DFT results

Calculations on Sc$_{2}$Rh$_{3}$Si$_{2}$ [Ibam] with r2SCAN yield a computed E$_{gap}$ of 0.0 eV. Calculations on YMnTiO4F [Pnma] with HSE06 yield a computed E$_{gap}$ of 4.0 eV. Calculations on K$_{2}$Mg$_{2}$(SO$_{4}$)$_{3}$ [P2$_{1}$3] with HSE06 yield a computed E$_{gap}$ of 7.7 eV. With DD-r2SCANH with spin-orbit coupling, we obtain for BeWN$_{2}$ [P6$_{3}$mc] a computed E$_{gap}$ of 1.8 eV. With HSE06, we obtain for Li4CdZnIn4Se4S6 [P21/m] a computed E$_{gap}$ of 2.4 eV. Calculations on AgTh$_{2}$V$_{3}$O$_{12}$ [I4$_{1}$/amd] with HSE06 yield a computed E$_{gap}$ of 2.9 eV. Calculations on YBO3 [R-3c] with HSE06 yield a computed E$_{gap}$ of 7.0 eV. With r2SCAN, we obtain for ThMnSi [P4/nmm] a computed E$_{gap}$ of 0.0 eV. Calculations on Cu$_{16}$Zn$_{8}$Sn$_{8}$PTe$_{7}$Se$_{23}$Br [Cm] with HSEsol yield a computed E$_{gap}$ of 0.6 eV. When KCuHfSe3 (P21/m) is measured, the band gap is 1.3 eV (powder, diffuse reflectance). With HSE06, we obtain for KCuHfSe$_{3}$ [P2$_{1}$/m] a computed E$_{gap}$ of 1.1 eV. With HSE06, we obtain for Na$_{2}$SO$_{4}$ [Fddd] a computed E$_{gap}$ of 7.3 eV. Calculations on CoNi$_{5}$ [P-6m2] with r2SCAN yield a computed E$_{gap}$ of 0.0 eV. Measurements on Ta2O5 (phase not stated) find a band gap of 3.9 eV. With HSE06, we obtain for Ta2O5 [Pm-3m] a computed E$_{gap}$ of 3.8 eV. Experimentally, CuGaS2 (I-42d) has a band gap of 2.33 eV. Calculations on CuAu-ordered CuGaS2 [P-4m2] with HSE06 yield a computed E$_{gap}$ of 1.8 eV. As measured, GdAlO3 (Pnma) has an optical gap of 7.08 eV (host exciton energy). Calculations on GdAlO$_{3}$ [R-3c] with HSE06 yield a computed E$_{gap}$ of 6.6 eV. Calculations on LiCd2AlTe4 [I-42m] with HSE06+D3 yield a computed E$_{gap}$ of 2.6 eV.